stibnite (Sb2S3): theory against experiment

Direct gap
- calculated, GGA-PBE: 1.36 eV
- calculated, r2SCAN+D3(BJ): 1.62 eV
- calculated, optB88-vdW: 1.25 eV
- calculated, HSE06+D3(BJ): 1.68 eV
- calculated, r2SCAN+rVV10: 1.33 eV
- calculated, PBEsol+D3(BJ): 1.21 eV
- calculated, SCAN+rVV10: 1.47 eV
- calculated, evGW@r2SCAN: 1.82 eV
- calculated, GW (G0W0@r2SCAN): 1.73 eV
- calculated, HSE06 hybrid DFT: 2.04 eV
- calculated, DSH: 1.85 eV
- experiment: 1.72 eV (smallest direct gap, single crystal, direct, optical absorption)

Electronic dielectric constant
- calculated, r2SCAN meta-GGA: 9.95
- experiment: 9.5 (along c, 320 K, infrared reflectance)
- experiment: 7.2 (orthorhombic, in the basal plane)

Density
- calculated, rVV10: 4.428 g/cm³
- calculated, r2SCAN meta-GGA: 4.34 g/cm³
- calculated, r2SCAN+rVV10: 4.31 g/cm³
- calculated, GGA-PBE: 4.24 g/cm³
- experiment: 4.63 g/cm³ (stibnite, calculated from X-ray cell)

Bulk modulus
- calculated, r2SCAN meta-GGA: 21 GPa
- experiment: 27.2 GPa (300 K, synchrotron powder XRD)

Static dielectric constant
- calculated, r2SCAN meta-GGA: 60.1
- experiment: 180 (stibnite, along c, 298 K, eps33, at 1 kHz)
- experiment: 15 (in the basal plane)

Volume
- calculated, GGA-PBE: 26.61 Å³/atom
- calculated, optB88-vdW: 25.63 Å³/atom
- calculated, r2SCAN+rVV10: 26.15 Å³/atom
- calculated, r2SCAN meta-GGA: 25.96 Å³/atom
- calculated, PET-OMat-S+D3(BJ) (machine-learned potential): 23.39 Å³/atom
- calculated, HSE06+D3(BJ): 22.96 Å³/atom
- calculated, r2SCAN+D3(BJ): 24.61 Å³/atom
- calculated, SCAN+rVV10: 24.48 Å³/atom
- experiment: 24.37 Å³/atom (diffraction)
- experiment: 24.37 Å³/atom (diffraction)
- experiment: 24.33 Å³/atom (225 K, diffraction)
- experiment: 24.16 Å³/atom (diffraction)